PBEsol run on RbKTe (P4/nmm, No. 129) finished: elastic constant C33 = 27.03 GPa, elastic constant C44 = 6.31 GPa, Poisson's ratio (Hill average) = 0.288, longitudinal speed of sound in a polycrystal = 2.607 km/s, transverse speed of sound in a polycrystal = 1.423 km/s, elastic Debye temperature = 134.9 K
SevenNet-0 (machine-learned potential) run on wurtzite zinc monoselenide (P6₃mc, No. 186) finished: volume = 23.7 Å³ per atom; vs experiment: volume = 22.39 Å³/atom (diffraction)
PET-OMat-S+D3(BJ) (machine-learned potential) run on Cs₂O₈IBr (I4̄m2, No. 119), (001) plane strained biaxially by +1% finished: energy relative to the unstrained cell = 0.389 meV/atom, mean in-plane stress, positive in tension = 0.280 GPa
vdW-DF-cx run on Ti₃GeO₈ (Pmmm, No. 47) finished: calculated band gap = 1.31 eV
LDA run on BaAu₂ZnIn (F222, No. 22) finished: density of states within about 0.4 eV of the Fermi level = 0.528 states/eV per atom
HSE06+D3(BJ) run on 1T-vanadium(IV) selenide (P3̄m1, No. 164), +2% strain along the [0001] axis, no transverse cell relaxation finished: calculated band gap = 0.00 eV
MEAM (force field) run on aluminium nitride (P4₂/mnm, No. 136), at p = 6 GPa (remark: doubtful: it relaxed to a cell whose proportions differ from the given one's by over 8%) finished: volume = 10.5 Å³ per atom; vs experiment: AlN (P63mc) at ambient pressure: volume = 10.43 Å³/atom (diffraction)
PET-OMat-S (machine-learned potential) run on MgZn2WO6 (R3) finished: lowest optical phonon at the zone centre (negative if imaginary) = 52.39 cm⁻¹
PET-MAD-S 1.6+D3(BJ) (machine-learned potential) run on Cs₂KRbS₂ (P4̄m2, No. 115) finished: volume = 40.2 Å³ per atom
r2SCAN run on AuCuAl₂Se₄ (I4̄, No. 82) finished: volume = 22.9 Å³ per atom
HSE06 run on PbGe₂Si₅ (P3m1, No. 156) finished: volume = 22.7 Å³ per atom
rigid-ion Morse (force field) run on Mg₂ZnO₃ (Immm, No. 71), at p = 4 GPa finished: volume = 9.2 Å³ per atom
PBEsol run on KNaAu2Te2 (Amm2), on the lattice of KNaAu2Se2 finished: mean electronic relative permittivity = 7.915, long-wavelength refractive index (mean over directions) = 2.813
MACE-MPA-0+D3(BJ) (machine-learned potential) run on CsRb2KAu2Bi2 (Pm) finished: volume = 37.9 Å³ per atom
MS2 run on Y₃PtAl₃Sn₂ (P6̄2m, No. 189) finished: formation energy = -0.85 eV per atom
r2SCAN run on LiCaBi (P6₃mc, No. 186) finished: mean lattice thermal conductivity at 300 K = 6.341 W/(m K), lattice thermal conductivity across the c axis at 300 K = 7.056 W/(m K), lattice thermal conductivity along the c axis at 300 K = 4.912 W/(m K), mean lattice thermal conductivity at 300 K with a single isotope of each element = 6.389 W/(m K)